Computed values

## InPS4 (No. 82), uniaxially strained by +3% along [100], zero transverse strain
DFT (PBE) results
average electron effective mass: 0.45 m0

## beta-molybdenum digermanide (No. 139)
PET-OMAD-S (machine-learned potential) results
heat of formation: -0.24 eV/atom

## PtPdGeSi (Pm)
PET-OMat-S (machine-learned potential) results
heat of formation: -0.53 eV/atom

## platinum silicide (PtSi) (No. 221)
DFT (PBE) results
heat of formation: -0.20 eV/atom
experimental value: PtSi (Pnma): formation enthalpy -120 kJ/mol (298.15 K)

## Nb3TaP4 (No. 9), Cc-ordered, unlike-pair fraction 38%
DFT (r2SCAN) results
heat of formation: -1.08 eV/atom

## SSnO4 (No. 65)
PET-OMAD-S (machine-learned potential) results
atomic volume: 11.0 Å³/atom
experimental value: SSnO4 (Pnma): volume 13.87 Å³/atom (diffraction)

## potassium lutetium sulfide (KLuS2) (No. 166), (10-10) biaxial strain, ε = -1.5%
DFT (r2SCAN) results
lattice constant a: 3.962 Å
c: 21.58 Å
theoretical density: 4.781 g cm⁻³
avg. NN distance r_NN: 2.798 Å
smallest first-neighbour distance of potassium: 3.126 Å
longest K–X distance (X = first-shell neighbor): 3.134 Å
experimental value: unstrained KLuS2 (R-3m): a = 3.947 Å

## SnGeSi6 (No. 160), (0001) biaxial strain, ε = +2.4%
DFT (PBE) results
E(ε) − E(0): 13.51 meV per atom
mean in-plane normal stress in the tension-positive convention: 3.895 GPa

## GaAl3O6 (No. 148), R-3-ordered, unlike-pair fraction 29%
DFT (PBEsol) results
total energy with respect to the R3-ordered phase: 1.295 meV per atom

## alumina (Al2O3) (No. 160)
DFT (r2SCAN) results
hole conductivity effective mass (directional harmonic mean): 0.805 m0

## Al3Ga2InN6 (No. 6)
MACE-MPA-0 (machine-learned potential) results
remark: without LO-TO splitting
maximum zone-center phonon frequency (no LO-TO splitting): 746 cm-1

## Sn2NiCu (No. 164)
DFT (PBEsol) results
electronic density of states near the Fermi level (within about 0.2 eV): 0.399 states/eV per atom
Fermi-surface average of v_F: 8.434 10⁵ m/s

## Ba3O2Se (P-3m1)
SevenNet-0 (machine-learned potential) results
heat of formation: -2.31 eV/atom

## Zn4S2TeSe (No. 115)
DFT (PBEsol) results
atomic volume: 22.1 Å³/atom

## Ga4SeS3 (No. 156), ε_[1-100] = -1.2%, uniaxial
PBE+D3(BJ) results
lattice constant a: 3.619 Å
c: 15.62 Å
theoretical density: 4.225 g cm⁻³
avg. NN distance r_NN: 2.378 Å
smallest first-neighbour distance of selenium: 2.440 Å
longest Se–X distance (X = first-shell neighbor): 2.445 Å

## NbTiSi4 (C2/m), on the lattice of ZrTiSi4
DFT (LDA) results
electronic density of states near the Fermi level (within about 0.4 eV): 0.427 states/eV per atom

## chromium sulfide bromide (CrSBr) (No. 59), ε_[001] = +1.6%, uniaxial
DFT (LDA) results
atomic volume: 21.2 Å³/atom

## GeSi4C4Sn (No. 160), (0001) biaxial strain, ε = -0.8%
DFT (PBE) results
electronic density of states near the Fermi level (within about 0.2 eV): 0.131 states/eV per atom
mean in-plane normal stress in the tension-positive convention: -2.589 GPa

## WZ aluminum arsenide
PBE+D4 results
theoretical bandgap energy: 1.68 eV
experimental value: AlAs (F-43m): band gap 2.2 eV (0 K)

## hcp nickel (No. 194), ε_[1-100] = +1.6%, uniaxial
DFT (PBEsol) results
theoretical bandgap energy: 0.00 eV
experimental value: unstrained Ni (Fm-3m): band gap 0 eV (a metal, no gap)

## MoZn3N4 (No. 26)
DFT (PBEsol) results
average electron effective mass: 0.85 m0

## Sr2HfSnO6 (C2/m), at 3 GPa
optB88-vdW results
remark: doubtful
hole conductivity effective mass (directional harmonic mean): 2.207 m0

## VTaSc2O8 (No. 82), (001) biaxial strain, ε = -1.5%
DFT (r2SCAN) results
remark: doubtful
hole conductivity effective mass (directional harmonic mean): 2.256 m0
E(ε) − E(0): 6.469 meV per atom

## cubic tin telluride
PBE0 results
remark: doubtful: the run may have ended in a false, metastable or unconverged electronic or spin state
theoretical E_g (direct): 0.511 eV
experimental value: band gap 0.18 eV (NaCl type, 300 K)